Calculated properties

compound & symmetry & functional & bulk modulus [GPa] & experiment \\
\hline
ordered Zr$_{0.5}$Ti$_{0.5}$O$_{2}$ & R$\bar{3}$m & PBEsol & 261 & Zr0.5Ti0.5O2 (columbite-type (alpha-PbO2), disordered cations, Pbcn): bulk modulus 144 GPa (ceramic, 300 K, high-pressure x-ray diffraction) \\
ordered Hf$_{0.5}$Ti$_{0.5}$I$_{4}$ & P2 & SevenNet-l3i5+D3(BJ) (machine-learned potential) & 13 & - \\
B1 InN & - & AM05 & 174 & bulk modulus 170 GPa (rocksalt) \\
YZn$_{2}$ & Fd$\bar{3}$m & r2SCAN & 76 & - \\